## WMo (space group Cmme), +3% biaxial strain in the (100) plane
r2SCAN results
longest center-to-vertex distance in the Mo coordination polyhedron: 2.779 Å
out-of-plane strain ε⊥ for the (100) orientation: -1.971 %

## Hf2Ti2MoN5 (space group R3m)
SevenNet-0 (machine-learned potential) results
formation energy per atom: -1.45 eV per atom

## Th2Sn3Bi3 (space group R-3m), -1.5% uniaxial strain along [0001]
PET-OMat-S (machine-learned potential) results
total energy per atom referenced to zero strain: 1.642 meV per atom
uniaxial stress (tension positive): -1.193 GPa

## InGaS3 (space group R-3)
HSE06@PBE results
computed Eg (direct): 1.280 eV
lab value: InGaS3 (P61): band gap 2.73 eV (imaging spectroscopic ellipsometry)

## CdZnNbVO7 (space group P1), -3% biaxial strain in the (001) plane
PBE results
average volume per atom: 14.1 Å³/atom

## Mg2CdZnO4 (space group P4/mmm), -1.5% biaxial strain in the (100) plane, other dimensions held
PBE results
lowest ω_opt(Γ) (< 0 if imaginary): 113.5 cm⁻¹

## Si5Ge3 (space group P-43m), +1.2% biaxial strain in the (111) plane
GLLB-SC results
mh* (harmonic average over directions): 0.179 m_e

## monoclinic indium monoselenide (space group C2/m)
WC results
remark: doubtful: it includes the strain energy of another functional's geometry
E − E(P-6m2): 7.04 meV per atom

## NaFeTiF6 (space group P321)
PBE+U results
maximum local spin moment: 3.800 Bohr magnetons

## RhCo (space group Fd-3m)
MACE-MPA-0 (machine-learned potential) results
average volume per atom: 13.0 Å³/atom

## Sc4GaN5 (space group I4/mmm)
PET-OMAD-S (machine-learned potential) results
formation energy per atom: -1.68 eV per atom

## copper(II) selenide (space group F-43m)
SevenNet-0 (machine-learned potential) results
average volume per atom: 20.8 Å³/atom
lab value: CuSe (P63/mmc): volume 19.31 Å³/atom (diffraction)